First-principles data

* K2CuVSe4 [Fddd], (001) surface: r2SCAN γ_surf 0.13 J/m²
* CaAl2S4 [Fddd, no. 70]: HSE06 V/N 21.9 Å³/atom
* Ba2FeNbO6 [Fm-3m, no. 225], (111) slab: r2SCAN γ_surf 1.22 J/m²
* AgZn2InTe4 [I-42m, no. 121]: r2SCAN+rVV10 ρ 5.85 g/cc, decomposition energy (negative if stable) 10 meV per atom, cohesive energy Ec 2.82 eV atom⁻¹
* Ba4CaCu2O6(CO3) [Amm2]: r2SCAN+U+rVV10 net magnetization 0.00 μB/atom
* Si(CN2)2 [Pn-3m, no. 224]: r2SCAN net magnetization 0.00 μB/atom
* monoclinic ZnAs2: r2SCAN+rVV10 computed energy band gap 0.49 eV; vs expt.: band gap = 1.05 eV (a direct gap, at an unstated temperature, from exciton absorption spectra)
* CdZn2Se3 [Cc], Ag on Cd's site: the study of a defect (r2SCAN+rVV10, against HSE06's band edges, with one trapped carrier's self-interaction removed) defect formation energy (DFE) with EF at the center of the band gap, under defect-favoring growth conditions 0.33 eV, ΔHf of the defect at EF = E_VBM + Eg/2 on its energetically preferred site, in its most favorable growth limit 0.33 eV
* Y3O [R-3c]: r2SCAN modulus of rigidity (G) 35 GPa, Young's modulus (Y) 91 GPa
* CuHg2GaS4 [I-4, no. 82]: the study of doping limits (r2SCAN, against HSE06's band edges) n-type Fermi-level limit below EC -0.09 eV, EF − EV at the p-type doping limit 0.25 eV
* perovskite KMgF3: a hybrid's calculation of manganese's light (HSE06 ΔSCF on r2SCAN+U's structure, scaled to measurement) Mn²⁺ emission energy 2.073 eV
* CaAg5Al7 [Imm2, no. 44]: r2SCAN ρ 5.55 g/cc, decomposition energy (negative if stable) 13 meV per atom, cohesive energy Ec 3.35 eV atom⁻¹, density of states at the Fermi level 0.24 per eV per atom
* NdMn6Ge6 [Amm2, no. 38], (011) slab: r2SCAN adsorption energy E_ads of O at the r2SCAN level -0.93 eV, adsorption energy E_ads of N at the r2SCAN level -1.25 eV, r2SCAN-calculated ΔΔE_ads(N − O) -0.316 eV
* Y2Fe3Al [R-3m, no. 166]: r2SCAN elongation of the equilibrium morphology 1, flatness of the equilibrium crystal shape 1, weighted surface energy γ̄ (Wulff shape) 1.49 J/m², formation energy of a 5 nm nanoparticle 0.081 eV atom⁻¹, Wulff crystal sphericity 0.97
* alpha-MoO3 [Pnma]: r2SCAN+rVV10 V/N 12.4 Å³/atom; vs expt.: volume = 12.69 Å³/atom (diffraction)
* BaCu2SnSe4 [Ama2, no. 40], (100) slab: r2SCAN γ_surf 0.45 J/m²
* TaRu3 [Pm-3m, no. 221]: r2SCAN net magnetization 0.00 μB/atom
* Sc3FeGe3 [C2/m], (20-1) surface: r2SCAN (remark: on (20−1), with the saddle 0.03 eV below the gas) kinetic barrier to dissociative adsorption of NH3 gas with the r2SCAN meta-GGA 0.00 eV
* AlOF [Pnma, no. 62], hydrogen interstitial: the study of a defect (r2SCAN, against HSE06's band edges) defect formation energy (DFE) with EF at the center of the band gap, under defect-favoring growth conditions 1.36 eV
* HfZrC [Imma, no. 74]: r2SCAN ρ 9.21 g/cc, decomposition energy (negative if stable) 12 meV per atom, cohesive energy Ec 7.33 eV atom⁻¹, density of states at the Fermi level 0.31 per eV per atom
* Cd3BeS4 [I-42m]: HSE06 valence band complexity factor Nv*K* from HSE06 1.1, mh* in the lightest direction (HSE06) 0.95 m₀, largest eigenvalue of the HSE06 hole effective mass tensor 0.99 m₀, smallest HSE06 direct gap between the top two valence bands near the band edge 0.04 eV, assured valence-band Fermi surface complexity factor Nv*K* from HSE06 1.1, assured HSE06 hole DOS effective mass 1.02 m₀
* RbSr(CO3)F [P-6m2, no. 187]: r2SCAN modulus of rigidity (G) 25 GPa, Young's modulus (Y) 63 GPa
* zinc-blende CdSe [F-43m]: an optimally tuned hybrid (PBE-based, with a spin-orbit correction) computed band gap indirectness (E_dir − Eg) from the optimally tuned hybrid 0.00 eV
* Sc4SiS2 [R-3m, no. 166]: r2SCAN+rVV10 weighted surface energy γ̄ (Wulff shape) 0.89 J/m², surface area fraction of the dominant form on the equilibrium crystal shape 68 %, flatness of the equilibrium crystal shape 1, elongation of the equilibrium morphology 1.11, Wulff crystal sphericity 0.83, formation energy of a 5 nm nanoparticle -1.224 eV atom⁻¹
* ZrVO4 [P2/c, no. 13]: r2SCAN+rVV10, without spin-orbit coupling, averaged at 300 K, over all directions mean hole effective mass mh* 2.34 m₀
* Sc5Sb4S [I4/mmm, no. 139]: r2SCAN+rVV10 bulk modulus K 76 GPa
* Na6Mo10O33 [P-1, no. 2]: r2SCAN0 computed Eg (direct) 5.71 eV, ρ 4.07 g/cc, decomposition energy (negative if stable) 15 meV per atom
* LiAg3Mn2O6 [C2/m, no. 12]: r2SCAN+U net magnetization 0.00 μB/atom
* CdIn4As4Se [Pmn2_1, no. 31]: r2SCAN V/N 28.5 Å³/atom
* Sr2Cu5Al5 [Cmmm, no. 65], slab: large: r2SCAN (remark: −0.81 eV on another face) adsorption energy E_ads of H at the r2SCAN level -0.544 eV
* La4AuGe3 [Pmm2, no. 25], (001) slab: r2SCAN (remark: on the first side of (001), N next to La, H to Au) E_ads(dissociated NH3, adjacent fragments, r2SCAN) -1.41 eV
* Gd4Mo4O11 [Pbam]: r2SCAN bulk modulus K 178 GPa